{"formula": "WSe₂", "sg": "No. 194", "case": "W-site Sc, -4.5% (0001) epitaxial strain, dopant fraction 1/8", "xc": "DFT-LDA", "calculated widest DOS gap near the Fermi level EF [eV]": 0.574, "calculated HOMO-LUMO energy gap ΔEHL [eV]": 0.000, "observed": "undoped WSe2 (2H, P63/mmc): band gap 1.2 eV"}
{"formula": "PbSnSTe", "sg": "No. 160", "case": "Te-site Cl, 14.3% Cl doping", "xc": "DFT (PBE)", "calculated widest DOS gap near the Fermi level EF [eV]": 0.398, "calculated HOMO-LUMO energy gap ΔEHL [eV]": 0.000}
{"formula": "TlI", "sg": "No. 139", "case": "neutral interstitial Tl, (001)-oriented, in-plane biaxial strain of +1%, supercell size 32 atoms", "xc": "HSE06 hybrid DFT", "calculated widest DOS gap near the Fermi level EF [eV]": 2.412, "calculated HOMO-LUMO energy gap ΔEHL [eV]": 0.000, "maximum local spin moment [Bohr magnetons]": 0.091, "observed": "undoped TlI (Cmcm): band gap 2.8 eV"}
{"formula": "K₃B₂Nb₃O₁₂", "sg": "No. 157", "xc": "HSE06@PBE", "calculated widest DOS gap near the Fermi level EF [eV]": 4.388, "calculated HOMO-LUMO energy gap ΔEHL [eV]": 4.388}
{"formula": "GaIn₃Se₄", "sg": "No. 156", "case": "Se-site S (site 4 of 4), sublattice concentration 1/16", "xc": "PBE+D3(BJ)", "calculated widest DOS gap near the Fermi level EF [eV]": 0.389, "calculated HOMO-LUMO energy gap ΔEHL [eV]": 0.389}
{"formula": "Hf₃S₄Se₂", "case": "S-site Br (site 3 of 4) in a sheet, sublattice concentration 1/12", "xc": "WC", "calculated widest DOS gap near the Fermi level EF [eV]": 0.971, "calculated HOMO-LUMO energy gap ΔEHL [eV]": 0.000}
{"formula": "Sn₃HfO₈", "sg": "No. 12", "case": "O-site S (site 3 of 3), sublattice concentration 1/16", "xc": "DFT (PBE)", "calculated widest DOS gap near the Fermi level EF [eV]": 1.967, "calculated HOMO-LUMO energy gap ΔEHL [eV]": 1.967}
{"formula": "SnSi₇", "sg": "No. 35", "case": "neutral interstitial Cu atom, simulation box of 24 atoms", "xc": "MS2", "calculated widest DOS gap near the Fermi level EF [eV]": 0.454, "calculated HOMO-LUMO energy gap ΔEHL [eV]": 0.000}
{"formula": "ZnCdS₂", "sg": "No. 156", "case": "Cd-site Sb, 11.1% Sb doping", "xc": "HSEsol", "remark": "doubtful", "calculated widest DOS gap near the Fermi level EF [eV]": 1.958, "total spin magnetic moment of the cell [Bohr magnetons]": 1}
{"formula": "Mg5ZnO6", "sg": "Cmmm", "case": "neutral O vacancy (site 4 of 4), 24-atom cell", "xc": "PBE0@PBE", "calculated widest DOS gap near the Fermi level EF [eV]": 3.293, "calculated HOMO-LUMO energy gap ΔEHL [eV]": 3.293}
{"formula": "Ga₂AlInO₆", "sg": "No. 1", "xc": "HSE06@PBE", "calculated widest DOS gap near the Fermi level EF [eV]": 3.688, "calculated HOMO-LUMO energy gap ΔEHL [eV]": 3.688}
{"formula": "Al₂Ga₂PAs₃", "sg": "No. 115", "xc": "AM05", "calculated widest DOS gap near the Fermi level EF [eV]": 1.187, "calculated HOMO-LUMO energy gap ΔEHL [eV]": 1.187}